DFT results

Ba2Mg3Pt2(110) (#12), 4.0 Å thick film; r2SCAN meta-GGA; E_surf 0.65 J/m²
AgInTe2 (#122), selenium substitutional on tellurium, on 1 of 16 sublattice sites; M06-SX; calculated max. energy gap near E_F 1.106 eV; calculated HOMO-LUMO gap 1.106 eV [measured: undoped AgInTe2 (chalcopyrite, I-42d): band gap 0.97 eV (300 K)]
NaAgBi2W4O16 (#8); r2SCAN meta-GGA; atomic volume 13.4 A^3/atom
CaPt3B (#187), carbon substitutional on boron, on 1 of 6 sublattice sites; vdW-DF3-opt2; D(E) averaged from about 0.4 eV below to about 0.4 eV above E_F 0.258 states/eV per atom
Mn3WO6 (R-3), Ta substituting for W (site 1 of 2), 1 in 4; DFT (PBEsol) (remark: not the ground state); n at 589 nm 2.026; n at 193 nm 2.069
BaCa2Mg (#12), yttrium substitutional on barium, on 1 of 8 sublattice sites; r2SCAN meta-GGA; D(E) averaged from about 0.4 eV below to about 0.4 eV above E_F 1.044 states/eV per atom
BiSb3SeTe5 (#8), isolated sheet, layer count 2; r2SCAN+D3(BJ); electron effective mass 0.12 m_0
Sr4AlGaTe8 (#6); HSE06 hybrid DFT; calculated energy band gap 0.00 eV
MoPd5 (Cmmm), (010) surface, 17.4 Å film; r2SCAN+SOC; E_surf 1.53 J/m²
Cd5HgTe6(100) (#5), 20.7 Å thick film; DFT (PBEsol); electron affinity (EA) 4.30 eV
Mg3V2O8 (#64), cobalt substitutional on vanadium, on 1 of 4 sublattice sites; DFT (PBEsol); substitution energy 7.77 eV
GaAl2N3 (C2/m), (100) surface, 12.3 Å film; r2SCAN meta-GGA; electron affinity (EA) 2.37 eV
VW2GeSi5 (#42); PBEsol+DMFT; largest lasting magnetic moment of any d shell in the paramagnetic regime 0.251 μB; highest instantaneous on-site magnetic moment of the d electrons 1.811 μB; quasiparticle mass renormalization 1.141
NbCoSi(001) (#129), 12.3 Å thick film; DFT (PBEsol); D(E) averaged from about 0.2 eV below to about 0.2 eV above E_F 0.534 states/eV per atom
Na2Al2SSe3 (#5), neutral oxygen in an interstitial position, 48-atom supercell; DFT (PBEsol); maximum atomic displacement in the host lattice 1.052 Å
Al2Si2O7, slab cut parallel to the (010) plane, about 12 Å thick, orientation given in the ordered crystal's axes, with scandium in place of the outermost aluminum; DFT (PBEsol); ionization potential (IP) 5.61 eV
Ca2Pt4CuGe3 (#115), neutral vacant platinum site (site 2 of 3), 30-atom cell, μ_i = μ_i(pure element); r2SCAN meta-GGA; formation energy E_f 1.23 eV
SrRuRhSi2(100) (#119), 4.2 Å thick film; DFT-LDA; calculated energy band gap 0.00 eV
RbMgCrBr6, slab cut parallel to the (11-20) plane, around 10 angstroms thick, outermost bromine swapped out for iodine; HSE06 hybrid DFT; electron affinity (EA) 5.10 eV
Co3CuAl4 (#10), nickel substitutional on copper, on 1 of 4 sublattice sites; DFT (PBEsol); substitution energy -0.53 eV
Y4AsSe3 (#221), phosphorus substitutional on selenium, on 1 of 12 sublattice sites; N12; D(E) averaged from about 0.4 eV below to about 0.4 eV above E_F 0.429 states/eV per atom
Ba4BiTeO (#11), neutral vacant barium site (14-fold site), 28-atom supercell; r2SCAN meta-GGA; mean outward relaxation of the nearest neighbours around the defect 0.117 Å; maximum atomic displacement in the host lattice 0.370 Å
Ca2RhZn3 (#166); MS2; D(E) averaged from about 0.4 eV below to about 0.4 eV above E_F 0.574 states/eV per atom
Ga3N2As (#156), silicon substitutional on gallium (site 3 of 6), on 1 of 18 sublattice sites; r2SCAN meta-GGA; D(E) averaged from about 0.4 eV below to about 0.4 eV above E_F 0.138 states/eV per atom
FeRh2Ge, (100) film, about 8 Å thick (on the ordered crystal's own axes); PBEsol+DMFT; largest lasting magnetic moment of any d shell in the paramagnetic regime 2.898 μB; highest instantaneous on-site magnetic moment of the d electrons 3.012 μB
NiTi martensite(001), 4.6 Å thick film; r2SCAN meta-GGA; D(E) averaged from about 0.2 eV below to about 0.2 eV above E_F 0.699 states/eV per atom
BiInS3(001) (#62), 13.0 Å thick film; HSE06 hybrid DFT; calculated energy band gap 2.56 eV [measured: BiInS3 (Pnma): band gap 1.3 eV (film, 500 nm, optical absorption)]
RuTlF6(11-20) (#166), 3.9 Å thick film; r2SCAN+SOC; electron affinity (EA) 6.15 eV
Ca2Hf2Ge2O9Cl (#1), middle impurity pair; rev-vdW-DF2 (remark: doubtful: it includes the strain energy of another functional's geometry); pair association energy (negative favors association) -2.472 eV
NaCd2InS4 (#121), neutral sodium-on-indium antisite defect, 32-atom cell, μ_i = μ_i(pure element); DFT-LDA (remark: doubtful: it includes the strain energy of another functional's geometry); formation energy E_f 2.72 eV
Hf2ZnC (P63/mmc); r2SCAN meta-GGA; atomic volume 16.3 A^3/atom
Ca3Mg2In3 (Immm), (010) surface, 9.8 Å film; r2SCAN meta-GGA; D(E) averaged from about 0.2 eV below to about 0.2 eV above E_F 0.454 states/eV per atom